{"compound": "MgCr5Te8", "space_group": "F-43m", "method": "r2SCAN", "average DOS within approximately ±0.4 eV of the Fermi level [states/eV per atom]": 0.244, "spin polarization near the Fermi level [%]": 90.44, "maximum local spin moment [Bohr magnetons]": 3.506}
{"compound": "CdZn2SeTe2", "space_group": "P3m1", "system": "+1.5% strain along the [11-20] axis, no transverse cell relaxation", "method": "PBEsol", "computed energy band gap [eV]": 0.15}
{"compound": "W3MoCu2Ga10", "space_group": "P4/mmm", "method": "PBEsol", "volume [Å³/atom]": 14.4}
{"compound": "Ti4Mn2Rh4Au2Al3Ga", "space_group": "Fmm2", "system": "+1.5% uniaxial deformation along [010]", "method": "HSEsol", "computed energy band gap [eV]": 0.00}
{"compound": "Rb2AgBiF6", "space_group": "Fm-3m", "system": "on the lattice of Rb2AgYF6", "method": "HSE06", "computed direct gap E_g,dir [eV]": 4.895, "median energy of optical excitations [eV]": 12.20}
{"compound": "La2Pt2CuAuZn4", "space_group": "P-4m2", "system": "+2.25% uniaxial strain along [110]", "method": "r2SCAN", "average transverse strain [%]": -1.019}
{"compound": "Mn3P", "space_group": "I-4", "method": "r2SCAN", "remark": "doubtful", "formation energy [eV per atom]": -0.37}
{"compound": "ZnAuAg3", "space_group": "Cm", "system": "Cm-ordered, unlike-pair fraction 100%", "method": "PBEsol", "average DOS within approximately ±0.4 eV of the Fermi level [states/eV per atom]": 0.267}
{"compound": "MnGa", "space_group": "I-4m2", "method": "SevenNet-0 (machine-learned potential)", "remark": "not the ground state", "volume [Å³/atom]": 14.6}
{"compound": "Pt2RuAl4", "space_group": "R3m", "method": "r²SCAN+rVV10", "computed energy band gap [eV]": 0.00}
{"compound": "Zr5Rh4Co", "space_group": "P4/mmm", "system": "same cell size and shape as Ti5Rh4Co", "method": "WC", "average DOS within approximately ±0.2 eV of the Fermi level [states/eV per atom]": 0.849}
{"compound": "Nb6W", "space_group": "R-3", "method": "LDA", "average DOS within approximately ±0.2 eV of the Fermi level [states/eV per atom]": 1.220}
{"compound": "C4HN5", "space_group": "P2_1/c", "method": "rVV10", "volume [Å³/atom]": 12.2, "measured": "volume = 12.72 Å³/atom (200 K, diffraction)"}
{"compound": "WMo3S7Te", "space_group": "P3m1", "method": "r²SCAN+D3(BJ)", "formation energy [eV per atom]": -0.91}
{"compound": "YBO2Se", "space_group": "Cmc21", "system": "+2.4% uniaxial strain along [010], other dimensions held", "method": "PBEsol", "E_strain [meV per atom]": 2.101, "stress along the uniaxial loading direction (positive for tension) [GPa]": 1.649}
{"compound": "MoNi2Cu", "space_group": "P4/mmm", "method": "r2SCAN", "ρ [g/cm^3]": 9.609, "mean nearest-neighbor separation [angstrom]": 2.515, "lattice parameter a [angstrom]": 2.615, "lattice parameter c [angstrom]": 6.999, "avg. NN distance at the Cu site (12 neighbors) [angstrom]": 2.527}
{"compound": "Au2Cu3NiIn2", "space_group": "Amm2", "method": "HSE12+SOC", "average DOS within approximately ±0.2 eV of the Fermi level [states/eV per atom]": 0.233}
{"compound": "Mn2Rh3Sb", "space_group": "P-3m1", "method": "r2SCAN", "total magnetic moment per atom [μB/atom]": 1.67}
{"compound": "KBa2O6Br", "space_group": "R-3", "method": "GAM", "median energy of optical excitations [eV]": 8.402}
{"compound": "PtPdGe2", "space_group": "Pmn2_1", "system": "+0.75% biaxial strain parallel to (001)", "method": "HSE06", "average DOS within approximately ±0.2 eV of the Fermi level [states/eV per atom]": 0.232, "E_strain [meV per atom]": 1.275, "⟨σ_∥⟩ (tension positive) [GPa]": 1.597}
{"compound": "V7Mo2", "space_group": "C2/m", "system": "at p = 6 GPa", "method": "r2SCAN", "lattice parameter a [angstrom]": 9.427, "b lattice parameter [angstrom]": 3.001, "lattice parameter c [angstrom]": 8.991, "ρ [g/cm^3]": 7.534, "mean nearest-neighbor separation [angstrom]": 2.568, "shortest V–neighbor distance in the first coordination shell [angstrom]": 2.558}
{"compound": "YPt2NiGa4", "space_group": "R-3m", "method": "r2SCAN", "ρ [g/cm^3]": 10.34, "mean nearest-neighbor separation [angstrom]": 2.588, "lattice parameter a [angstrom]": 4.201, "lattice parameter c [angstrom]": 25.73, "avg. NN distance at the Pt site (10 neighbors) [angstrom]": 2.736}
{"compound": "Ti3Ni4Ge2Si2", "space_group": "Immm", "system": "ε_biax = +2% in the (001) plane, all other strains zero", "method": "PBEsol", "average DOS within approximately ±0.4 eV of the Fermi level [states/eV per atom]": 0.581, "E_strain [meV per atom]": 11.88, "⟨σ_∥⟩ (tension positive) [GPa]": 7.798}
{"compound": "SrVSbO6", "space_group": "P-1", "system": "P-1-ordered, unlike-pair fraction 33%", "method": "PBEsol", "absorption edge at α = 10 μm⁻¹ [eV]": 3.002, "optical reflectance for 589 nm light [%]": 16.66, "index of refraction at 589 nm": 2.379, "extinction coefficient k at 589 nm": 0.000, "index of refraction at 193 nm": 1.906, "extinction coefficient k at 193 nm": 1.060}